Calculated properties

According to HSE06, AgRhGeS₄ (space group Imma) has a calculated bandgap of 1.59 eV. At the WC level, NiAgRu6 (space group P2/m) shows a calculated bandgap of 0.00 eV. According to HSE06, TaWV2C4 (space group C2/m) has a calculated bandgap of 0.00 eV. According to LAK, Pd₄CuIn₅ (space group P3m1) (biaxial ε_∥ = +2%, (0001) plane) has a calculated bandgap of 0.00 eV. At the DD-PBE0 level, SrC₂ (strontium carbide) (space group C2/m) shows a calculated bandgap of 4.67 eV. At the DD-RSH-CAM level, Al₂O₃ (alumina) (space group Pbca) shows a calculated bandgap of 9.81 eV. In the lab, Al2O3 (R-3c) shows a band gap of 8.8 eV. According to HSE06, SnPtSe4 (space group C2/m) has a calculated bandgap of 1.05 eV. According to WC, Hf₃ZrBi₂As₂ (space group P3m1) has a calculated bandgap of 0.00 eV. According to PBEsol, Cu₃O₂ (space group R3̄m) has a calculated bandgap of 0.00 eV. According to HSE12s+SOC, C₁₁H₁₂FIN₄O₃ (space group P1) (under an applied pressure of 0.5 GPa) has a calculated bandgap of 3.80 eV. At the GLLB-SC level, InAl₅As₃P₃ (space group P3m1) shows a calculated bandgap of 1.42 eV. At the GW (G₀W₀@r2SCAN) level, CsInZnSe2 (space group Cmme) shows a calculated bandgap of 0.47 eV. According to vdW-DF2, SrCuMnGe₂ (space group F222) (ordered, space group I4̄m2) has a calculated bandgap of 0.00 eV. At the r2SCAN+rVV10 level, Ba₂ZnWO₆ (barium zinc tungstate) (space group Fm3̄m) (at the lattice parameters of Sr₂ZnWO₆) shows a calculated bandgap of 3.13 eV. According to HSE06, BeCd₃Se₂Te₂ (space group Pmm2) has a calculated bandgap of 1.53 eV. At the PBEsol+DMFT level, CoIr₂In₃ (space group P3̄m1) (at the lattice parameters of CoNi₂In₃) shows a calculated bandgap of 0.00 eV. At the HSE06 level, BaAu (space group Pnma) (ε_[010] = +1.5%, uniaxial) shows a calculated bandgap of 0.00 eV. At the mBEEF level, Au₄CoSn₂S₇ (space group C2) (remark: not the ground state) shows a calculated bandgap of 1.31 eV. At the r2SCAN+D3(BJ) level, CTe₂ (carbon ditelluride) (space group P4₂/mnm) shows a calculated bandgap of 1.25 eV. At the LDA level, Bi2Se3 (space group P-3m1) shows a calculated bandgap of 0.36 eV. When Bi2Se3 (trigonal layered, R-3m) is measured, the band gap is 0.2 eV (optical measurement). At the PBEsol+DMFT level, Y₂Ni₄AlSi₃ (space group P4̄m2) (biaxial ε_∥ = +0.8%, (001) plane) shows a calculated bandgap of 0.00 eV. According to B1WC, HgMn₂Zn₂STe₄ (space group P1) has a calculated bandgap of 1.28 eV. At the r2SCAN level, Pt₅S₅O₃ (space group Cm) (remark: doubtful: the gap is so narrow that the bands may be crossed or inverted) shows a calculated bandgap of 0.11 eV. At the LDA level, Cs3NbO4 (space group I-42m) (on the lattice of Rb3NbO4) shows a calculated bandgap of 3.23 eV.